Benchmark for YMg2Cu9 (P63/mmc)

Debye temperature
- expt.: 320 K (calorimetric, linear fit of C/T against T^2 below 9 K)
- calculated, DFT-r2SCAN: 357 K

Band gap
- expt.: 0 eV (a metal, no gap)
- calculated, DFT-r2SCAN: 0.00 eV